Computed values

[HSE06@PBE] wurtzite indium phosphide (P6_3mc): theoretical E_gap = 1.17 eV; vs observed: InP (P63mc): band gap = 1.42 eV (nanostructure, 300 K, photoluminescence)
[HSE06@PBE] Cs3BiAs2F18 (P-3): theoretical E_gap = 5.46 eV
[HSE06@PBE] ordered In0.75Ga0.25P(010) surface (Cm), 6.1 Å film: theoretical E_gap = 1.84 eV; vs observed: In0.75Ga0.25P (P63mc): band gap = 1.6 eV (nanostructure, 10 K, photoluminescence assigned to band-to-band emission)
[PBE0@PBE] rock-salt rubidium chloride(001) surface, 9.8 Å film: theoretical E_gap = 6.78 eV; vs observed: bulk RbCl (NaCl type, Fm-3m): band gap = 8.2 eV
[PBE0@PBE] Sb2Se3 (antimony selenide) (Pnma), two-dimensional crystal, 1 layer: theoretical E_gap = 1.98 eV; vs observed: bulk Sb2Se3 (Pnma): band gap = 1.2 eV (300 K)
[r2SCAN] Tl2Ga2SeTe3 (Pma2): theoretical E_gap = 0.40 eV
[B3LYP] In3GaAlP4As (Cm): theoretical E_gap = 1.94 eV
[HSE06@PBE] alpha-lithium aluminate(11-20) surface (R-3m), 4.2 Å film: theoretical E_gap = 4.13 eV